{"compound": "Ag2HgPbS2Te2", "space_group": "C2", "system": "+2% uniaxial strain along [010]", "method": "MACE-MPA-0 (machine-learned potential)", "volume [Å³ per atom]": 30.7}
{"compound": "Sn2Cd2SeTe3", "space_group": "C2/m", "method": "DFT (PBEsol)", "volume [Å³ per atom]": 27.8}
{"compound": "Au4Cu2Li3", "space_group": "C2/m", "method": "PET-OMat-S (machine-learned potential)", "volume [Å³ per atom]": 15.1}
{"compound": "TiSe5", "space_group": "Cmcm", "method": "rev-vdW-DF2", "volume [Å³ per atom]": 24.2}
{"compound": "CoRu7", "space_group": "Fm-3m", "method": "HSE03", "volume [Å³ per atom]": 12.9}
{"compound": "IrFe3N", "space_group": "Pm-3m", "method": "DFT (PBEsol)", "volume [Å³ per atom]": 10.7}
{"compound": "In7NP6", "space_group": "R3m", "method": "PET-OMat-S (machine-learned potential)", "volume [Å³ per atom]": 24.9}
{"compound": "NiCo2Fe", "space_group": "I-4m2", "system": "-0.8% biaxial strain in the (001) plane", "method": "MEAM (force field)", "volume [Å³ per atom]": 11.2}
{"compound": "SrMnTeO6", "space_group": "P312", "method": "SevenNet-0 (machine-learned potential)", "volume [Å³ per atom]": 14.0}
{"compound": "LiGdMg2", "space_group": "I4/mmm", "method": "HSEsol", "volume [Å³ per atom]": 24.3}
{"compound": "ZnS", "space_group": "P63mc", "system": "at 5 GPa", "method": "DFT (PBEsol)", "volume [Å³ per atom]": 18.2, "experiment": "ZnS (16-layer polytype, P63mc) at ambient pressure: volume 19.78 Å³/atom (diffraction)"}
{"compound": "In4Au3Co", "space_group": "P-3m1", "method": "HSE12s+SOC", "remark": "doubtful: the run may have ended in a false, metastable or unconverged electronic or spin state", "volume [Å³ per atom]": 21.5}
{"compound": "Co4Ir2MoTa", "space_group": "Cmmm", "method": "DFT (PBEsol)", "volume [Å³ per atom]": 12.5}
{"compound": "GaVF3", "space_group": "Pm-3m", "method": "DFT (r2SCAN)", "volume [Å³ per atom]": 13.9}
{"compound": "MgCdHg2S4", "space_group": "P3m1", "method": "hybrid DFT (HSE06)", "volume [Å³ per atom]": 25.1}
{"compound": "Ti6O", "space_group": "P-31m", "system": "-1% uniaxial strain along [0001]", "method": "DFT (PBEsol)", "volume [Å³ per atom]": 14.7, "experiment": "unstrained Ti6O (P-31m): volume 15.43 Å³/atom (diffraction)"}